Calculated properties

1. Mo2PS2 [R-3m, No. 166]: PBE+D3(BJ) lattice constant a 3.123 Å, lattice constant c 27.90 Å, density 6.066 g/cm³, mean distance to the nearest neighbour 2.399 Å, shortest distance from S to its first shell of neighbours 2.361 Å, longest distance from S to its first shell of neighbours 2.361 Å
2. ordered Nb0.5Ta0.5N [P-6m2, No. 187]: PBE lattice constant a 2.976 Å, lattice constant c 16.80 Å, density 11.67 g/cm³, mean distance to the nearest neighbour 2.211 Å, shortest distance from Ta to its first shell of neighbours 2.208 Å, longest distance from Ta to its first shell of neighbours 2.224 Å
3. Sr2Cu2CoO5 [C2]: PBE+U lattice constant a 19.10 Å, lattice constant b 3.473 Å, lattice constant c 3.976 Å, β of the conventional cell 101.6 °
4. ordered Sn0.375Si0.125Ge0.5 [P3m1, No. 156], uniaxially strained by +1% along [0001]: PBE lattice constant a 4.246 Å, lattice constant c 14.34 Å, density 5.004 g/cm³, mean distance to the nearest neighbour 2.591 Å, shortest distance from Sn to its first shell of neighbours 2.642 Å, longest distance from Sn to its first shell of neighbours 2.778 Å
5. ordered Sn0.2Ge0.4Si0.4 [R3m, No. 160]: PBE lattice constant a 4.122 Å, lattice constant c 50.43 Å, density 4.297 g/cm³, mean distance to the nearest neighbour 2.467 Å, shortest distance from Ge to its first shell of neighbours 2.420 Å, longest distance from Ge to its first shell of neighbours 2.687 Å
6. ordered In1.5Al1.5N2As [P3m1, No. 156], (0001)-plane biaxial strain: +0.75%: r2SCAN lattice constant a 3.648 Å, lattice constant c 17.65 Å, density 5.153 g/cm³, mean distance to the nearest neighbour 2.116 Å, shortest distance from As to its first shell of neighbours 2.343 Å, longest distance from As to its first shell of neighbours 2.643 Å
7. Pd3LaB [Pm-3m, No. 221], external pressure of 4 GPa: r2SCAN lattice constant a 4.352 Å, density 9.447 g/cm³, mean distance to the nearest neighbour 2.356 Å, shortest distance from Pd to its first shell of neighbours 2.176 Å, longest distance from Pd to its first shell of neighbours 2.176 Å, change in volume -2.714 %; vs observed: Pd3LaB (Pm-3m) at ambient pressure: a = 4.229 Å (diffraction)
8. V2InScO8 [P-3m1, No. 164]: PBE+U lattice constant a 5.751 Å, lattice constant c 5.991 Å